Computed values

PbLa2Te4(20-1) surface [C2/m] by r2SCAN+rVV10 → specific surface energy 0.39 J m⁻²
ordered CdGeAs0.5P1.5 [C2] by HSE06 → κph(300 K) along a from HSE06 Boltzmann transport calculations 11.30 W/(m K), HSE06-BTE κl ∥ b at room temperature 11.03 W/(m K), lattice thermal conductivity along the c axis at room temperature (BTE, HSE06) 12.01 W/(m K), cutoff MFP giving half of the total lattice thermal conductivity at room temperature by the BTE with the HSE06 hybrid functional 329.4 nm, isotropic average of κl at room temperature in the absence of isotopic disorder (HSE06 Boltzmann transport calculation) 11.84 W/(m K), τ_4ph⁻¹/τ_tot⁻¹ for heat-carrying phonons at room temperature (HSE06, Boltzmann equation) 10.6 %
Sr3Al2N4 [Pnna] by HSE06 → magnetic moment per atom 0.00 Bohr magnetons per atom
Na2MgHf(PO4)2(SO4) [Cc] by PBE0 → ε(0) 8.5
monoclinic HfO2 [P2_1/c] by r2SCAN → maximum directional lattice thermal conductivity at room temperature from the Boltzmann transport equation with r2SCAN 13.83 W/(m K), lattice thermal conductivity enhancement on isotopic purification at room temperature (r2SCAN) 0.37 %
ordered SiTe0.875S0.125 [R3m] by r2SCAN+rVV10 → magnetic moment per atom 0.00 Bohr magnetons per atom
Fe7Co2(01-12) surface [P-3m1] by r2SCAN → work function 4.37 eV
Nd2(CN2)NCl [Cmmm], gap: HSE06, wavelength: 589, thickness: 500 by r2SCAN+rVV10 (remark: 4f levels left out) → calculated Kane energy at the minimum direct band gap 1.17 eV
LaCo2Ga9 [P6/mmm], (10-11) surface, no spin by PBEsol → specific surface energy 0.98 J m⁻²
defect chalcopyrite HgGa2S4 [I-4] by a model fitted to full electron-phonon transport (PBEsol, on bands fitted to HSE06's, with spin-orbit coupling) → optimized power factor S²σ for electron doping (directional mean, model calibrated on full matrix elements) 3.8 μW/(cm K²)
Ca3AlAs3 [Pnma] by Boltzmann equation in the hybrid HSE06 → relative weight of the Wigner coherence term in κ_lat at room temperature (BTE with the HSE06 hybrid functional) 10.00 %, κL,max/κL,min at room temperature (HSE06, BTE) 2.41, lowest principal lattice thermal conductivity (LTC) at room temperature from an HSE06 phonon BTE calculation 1.45 W/(m K), mean ratio of phonon linewidth to phonon frequency at room temperature from the Boltzmann equation with HSE06 force constants 1.40 %, average lattice thermal conductivity at room temperature from the Boltzmann transport equation (HSE06) 2.21 W/(m K), average lattice thermal conductivity at room temperature for a grain size of 20 nm (HSE06) 1.26 W/(m K)
MgCo2Mn2O8(001) surface [Imm2] by r2SCAN (remark: may be polar) → specific surface energy 1.09 J m⁻²
Dy5P4S [I4/m] by r2SCAN → ρ 7.20 g cm⁻³, E_hull (compound itself excluded from the hull) -2 meV per atom, Fermi-level density of states 0.17 per eV per atom
InNb3O9 [P2_1], gap: own, wavelength: 589, thickness: 500 by r2SCAN+rVV10 with independent particles and r2SCAN+rVV10's gap, at 589 nm → refractive index at 589 nm (for photon energies below the direct gap) 2.53, birefringence Δn at 589 nm for a photon energy below the direct gap 0.020
LuMnSi [Pnma] by r2SCAN → cell volume per atom 17.9 Å³ per atom; vs measured: volume 17.65 Å³/atom (diffraction)
CuInSnSe4 [I-4] by r2SCAN+rVV10 → r2SCAN-BTE κl ∥ a at room temperature 3.44 W/(m K), κL along b at room temperature (r2SCAN, phonon BTE) 3.44 W/(m K), lattice thermal conductivity κL in the c direction at room temperature from the phonon BTE with the r2SCAN functional 4.81 W/(m K), mean free path above which phonons carry half of the heat at room temperature (Boltzmann transport, r²SCAN) 63.7 nm, r2SCAN-BTE orientationally averaged lattice thermal conductivity at room temperature in the isotopically pure limit 3.96 W/(m K), four-phonon contribution to the total scattering rate of heat-carrying phonons at room temperature (BTE, r2SCAN) 14.3 %